With HSE06, we obtain for double perovskite TaLa2NaO6 a calculated direct band gap of 5.906 eV.
With HSE06, we obtain for cubic GeTe (remark: doubtful) a calculated direct band gap of 0.463 eV.
Calculations on HfMgN2 (I41/amd, no. 141) (+1.2% [100] uniaxial strain) with HSE06 yield a calculated direct band gap of 1.767 eV.
Calculations on ScO2 (Immm, no. 71) with WC yield a calculated direct band gap of 3.293 eV.
Calculations on Ca4TeSeF4 (Cmmm, no. 65) (+2% (001) biaxial strain) with HSE06 yield a calculated direct band gap of 3.113 eV, a strain energy per atom of 4.646 meV atom⁻¹ and an average in-plane stress (tensile positive) of 1.936 GPa.
Calculations on Be6CdS7 (R3m, no. 160) with HISS yield a calculated direct band gap of 3.352 eV and a reciprocal of the direction-averaged inverse hole effective mass of 0.695 m0.
With AM05, we obtain for MgTe (F-43m) (+1% uniaxial strain along [110]) a calculated direct band gap of 2.420 eV. In the lab, unstrained MgTe (F-43m) shows a band gap of 3.6 eV.
With HSE06, we obtain for MgBaC2O6 (R-3, no. 148) (at the lattice parameters of SrMgC2O6) a calculated direct band gap of 6.397 eV.
With PBEsol+D3(BJ), we obtain for BaSrTe2 (R3m) a calculated direct band gap of 2.091 eV.
With r2SCAN, we obtain for beta-Ga2O3 (C2/m) (-2.4% uniaxial strain along [100], other dimensions held) a calculated direct band gap of 3.143 eV. Experiment gives unstrained Ga2O3 (β, C2/m) a smallest direct gap of 4.9 eV (ARPES).
With TASK, we obtain for ZnCdMg2Te4 (Pmm2, no. 25) a calculated direct band gap of 2.914 eV.
Calculations on wurtzite-derived Mg2SbN3 (-2.4% [001] uniaxial strain) with LAK yield a calculated direct band gap of 2.279 eV.
Calculations on CuAu-ordered CuInS2 (P-4m2) (+2% biaxial strain in the (100) plane) with HSE06 yield a calculated direct band gap of 1.080 eV, a strain energy per atom of 6.687 meV atom⁻¹ and an average in-plane stress (tensile positive) of 2.448 GPa. Measurements on unstrained CuInS2 (chalcopyrite, I-42d) find a band gap of 1.53 eV (300 K).
Calculations on NaRbAsH (P3m1, no. 156) with DSH yield a calculated direct band gap of 2.271 eV.
Calculations on AlGaIn2P4 (Pmm2, no. 25) (at the lattice parameters of In2GaAlAs4) with LDA yield a calculated direct band gap of 0.544 eV.
Calculations on thortveitite-type Sc2Ge2O7 (+3% equibiaxial strain in (100), other strain components zero) with DD-RSH-CAM yield a calculated direct band gap of 7.706 eV.
Calculations on Y2O2Se (P-3m1) (-2% uniaxial strain along [11-20]) with GLLB-SC yield a calculated direct band gap of 4.204 eV.
Calculations on Cs2Ca2AsBi (P4mm) with r2SCAN yield a calculated direct band gap of 1.669 eV.
With revPBE0+SOC, we obtain for Sn2Ge3SeTe4 (R3m, no. 160) (-2.4% (11-20) biaxial strain) a calculated direct band gap of 0.758 eV.
Calculations on Lu4PbBaO8 (Amm2, no. 38) (+1.5% (001) biaxial strain) with r2SCAN yield a calculated direct band gap of 3.372 eV.
With r2SCAN, we obtain for RhLiS2 (R-3m, no. 166) a calculated direct band gap of 1.322 eV.
With DD-r2SCANH, we obtain for BN (F-43m, no. 216) (applied [110]–[001] shear of +0.75%) a calculated direct band gap of 11.51 eV. As measured, BN (hexagonal (h-BN), P63/mmc) has a smallest direct gap of 6.45 eV (film, doped, 300 K, photocurrent excitation spectroscopy).
With M06-SX, we obtain for HgKRbO2 (I4mm, no. 107) a calculated direct band gap of 3.875 eV.
With r2SCAN, we obtain for InS (Pnnm, no. 58) (+1% equibiaxial strain in (100), other strain components zero) a calculated direct band gap of 2.055 eV. As measured, unstrained InS (Pnnm) has a smallest direct gap of 2.44 eV (single crystal, 300 K, optical measurements).
Calculations on TiSc4O8 (C2/m, no. 12) (+1.5% equibiaxial strain in (010), other strain components zero) with r2SCAN yield a calculated direct band gap of 3.359 eV.
Calculations on TaLiO3 (Pm-3m, no. 221) with PBEsol yield a calculated direct band gap of 3.095 eV. Experimentally, TaLiO3 (R3c) has a smallest direct gap of 4.9 eV (298 K).
With r2SCAN, we obtain for AlGa2NP2 (I-4m2, no. 119) (-3% [001] uniaxial strain) a calculated direct band gap of 1.318 eV.
Calculations on Ca2Si3GeO10 (P-1, no. 2) with HSE06 yield a calculated direct band gap of 6.444 eV.
With optB88-vdW, we obtain for AlAgO2 (P63/mmc, no. 194) (-1.5% (11-20) biaxial strain) a calculated direct band gap of 2.870 eV.
With evGW0@PBEsol, we obtain for Al3GaAs4 (P-4m2, no. 115) a calculated direct band gap of 1.931 eV. As measured, Ga0.25Al0.75As (alloy, F-43m) has a smallest direct gap of 2.42 eV (300 K, Schottky barrier photoresponse).
With HSE06, we obtain for Ba2La2S3OCl2 (Pm, no. 6) a calculated direct band gap of 3.369 eV.
Calculations on Al3GaBAs5 (R3m, no. 160) (-0.75% (0001) biaxial strain) with HSE06 yield a calculated direct band gap of 0.940 eV, a strain energy per atom of 1.323 meV atom⁻¹ and an average in-plane stress (tensile positive) of -1.354 GPa.